First-principles data

Ta2ZrC2 [Immm]
functional: r²SCAN+D3(BJ)
formation energy: -0.82 eV per atom

NiAs-type MgSe
functional: HSE06
remark: doubtful: it includes the strain energy of another functional's geometry
energy relative to the zinc blende structure: 19.08 meV/atom

Pb3Sn2CdTe6 [C2/m]
functional: MACE-MPA-0 (machine-learned potential)
shear modulus (Hill average): 18.47 GPa
Young's modulus (Hill average): 47.71 GPa
Poisson's ratio (Hill average): 0.292
longitudinal speed of sound in a polycrystal: 2.953 km/s
transverse speed of sound in a polycrystal: 1.602 km/s
elastic Debye temperature: 165.2 K

Cu7Te [Fm-3m]
functional: r2SCAN
resistivity at 300 K: 17.7 μΩ cm

B4PAsSb2 [Amm2], (010) biaxial strain, ε∥ = +1.5%, ε⊥ = 0
functional: PBEsol
calculated smallest direct gap: 0.610 eV

Ga3Sc2La [P4/mmm]
functional: vdW-DF-cx
formation energy: -0.63 eV per atom

Y2IrSi [Amm2], +1% uniaxial strain along [001]
functional: mBEEF
density of states within about 0.2 eV of the Fermi level: 0.642 states/eV per atom
mean Fermi velocity: 3.240 10⁵ m/s

V2MgO6 [C2/m], (010) biaxial strain, ε∥ = -2.4%, ε⊥ = 0
functional: PBEsol+DMFT
largest lasting moment of a d shell in the paramagnet: 0.089 μB
largest instantaneous moment of a d shell: 1.462 μB

LiO [P4_2/mnm], 3 GPa
functional: HSE06
calculated band gap: 5.47 eV
lab value: LiO (P63/mmc) at ambient pressure: optical gap = 3.0 eV (powder, 295 K, UV/Vis diffuse reflectance)

PbHfSe3Te [P3m1], +0.8% (0001) biaxial strain
functional: r²SCAN+D3(BJ)
lattice constant a: 3.934 Å
lattice constant c: 12.65 Å
density: 7.348 g/cm³
mean distance to the nearest neighbour: 2.783 Å
shortest distance from Se to its first shell of neighbours: 2.679 Å
longest distance from Se to its first shell of neighbours: 2.814 Å

Ti4GeC2Sb [P-6m2]
functional: optB88-vdW
formation energy: -0.80 eV per atom

Ga2Ni2Si [P-3m1]
functional: PBEsol
bulk modulus: 157 GPa

Cu2CaSiSe4 [I-42m]
functional: r²SCAN+rVV10
volume: 22.6 Å³ per atom

Cs2SI4 [I4/mmm]
functional: PBEsol
mean electron effective mass: 0.52 electron masses

NiCoGeSi [Pmn2_1]
functional: PBEsol
volume: 12.2 Å³ per atom

WZr2N3 [P-3m1]
functional: LAK
remark: doubtful: it includes the strain energy of another functional's geometry
formation energy: -1.11 eV per atom

Ag2CaGeS4 [I222], +0.75% axial strain in the [100] direction
functional: MS0
volume: 22.6 Å³ per atom

Cu2TlGaSe4 [I-42m]
functional: PBEsol
remark: without LO-TO splitting
highest zone-center phonon frequency: 249 cm⁻¹

Hg4Zn2TeSe5 [Cm]
functional: PBEsol
volume: 27.4 Å³ per atom

ZnCa2O2ClBr [I4mm]
functional: r2SCAN
volume: 17.7 Å³ per atom

Bi2InTlS4 [R-3m], 1/1 superlattice
functional: AM05
bulk modulus: 46 GPa

WMoTa2N4 [Amm2]
functional: RPA@r²SCAN
energy of mixing from Mo3WN4 and Ta3WN4 in the P-6m2 structure: -0.758 meV/atom

InZn3AgO5 [P1]
functional: HSE06
calculated band gap: 1.43 eV

Ga2Li2S3Se [C2]
functional: HISS
transverse speed of sound in a polycrystal: 2.727 km/s
elastic Debye temperature: 330.7 K

InBN2 [P-4m2]
functional: PBEsol
hole mass (harmonic mean over directions): 0.294 m_e
shear modulus (Hill average): 114.5 GPa
Young's modulus (Hill average): 292.7 GPa
elastic constant C11: 400.1 GPa
elastic constant C12: 73.56 GPa

Pb4CdTeSe4 [I4/m]
functional: PET-MAD-S 1.6 (machine-learned potential)
formation energy: -0.63 eV per atom

AlGaTe2 [Pnma]
functional: PBEsol
bulk modulus: 32 GPa

InB3N3As [R3m]
functional: PET-OMAD-S (machine-learned potential)
remark: without LO-TO splitting
highest zone-center phonon frequency: 1215 cm⁻¹

Mo6VTi [P4/mmm]
functional: PET-MAD-S 1.6 (machine-learned potential)
volume: 15.4 Å³ per atom

Cr2MnSe4 [P-1], -2% (001) biaxial strain
functional: PBEsol
highest zone-centre vibration of the computed cell: 289.0 cm⁻¹
largest spin moment on one atom: 3.858 μB
energy relative to the unstrained cell: 4.926 meV/atom
mean in-plane stress, positive in tension: -2.165 GPa

HgNO2 [P2_1/c], 1.5 GPa
functional: r²SCAN+D3(BJ)
longest distance from O to its first shell of neighbours: 1.266 Å
change in volume: -6.904 %

AgP2 [P21/c], +2% biaxial strain in the (100) plane
functional: rev-vdW-DF2
calculated band gap: 0.71 eV